Simulation summary

crystal	symmetry	case	method	computed band-gap energy [eV]	measured
orthorhombic RbTe	Pbam	-	r²SCAN	1.16	-
tetragonal ZnK3H5	I4/mcm	-	HSE06	4.81	-
monoclinic Ga2Sr3As4	C2/c	-	HSE06	1.36	-
tetragonal TiNF	I4_1md	-	HSE06	3.12	-
orthorhombic NaRb5Se3	Amm2	-	HSE06	2.59	-
orthorhombic IrAlS3	Pna2_1	-	r2SCAN+rVV10	1.63	-
SrHfO3	Pnma	-	r2SCAN+rVV10	4.77	SrHfO3 (Pnma): band gap 6.1 eV (film, spectroscopic ellipsometry)
monoclinic PbCs3Br5	C2/c	-	HSE06	4.29	-
Be6AsP3	P42/nmc	-	r2SCAN+rVV10	0.86	-
K2PtSbAs	P21	-	r²SCAN	0.76	-
Cu2ZnGa2S5	C2	-	HSE06	2.16	-
cubic PbLi4O4	P-43m	-	r2SCANh	2.89	-
rhombohedral AgPaB2O6	R-3	-	HSE06	4.14	-
monoclinic Pd2AgBr5	C2/c	-	r2SCAN+rVV10	0.58	-
monoclinic VCoO3	C2/m	-	r2SCAN+U	1.99	-
tetragonal RuMnSr2O6	I4/m	-	HSE06	0.99	-
Gd3Co11B4	P6/mmm	-	r²SCAN	0.00	-
cubic La3SiCl3	Pm-3m	nonmagnetic calculation	r²SCAN	0.00	-
trigonal CrTeBr	P3m1	-	HSE06	1.03	-
hexagonal Tc3Nb3In2Te6	P-6	-	HSE06	0.80	-
orthorhombic AuYGe	Imm2	-	r²SCAN	0.00	AuYGe (P63mc): band gap 0 eV (a metal, no gap)
Ba8Bi4H2O	I4/mmm	-	GW (G0W0@HSE06)	1.45	-
Cs3Zr2I9	P63/mmc	-	HSE06	1.16	-
trigonal PtHgSe3	P-31c	-	r2SCAN+rVV10	0.90	-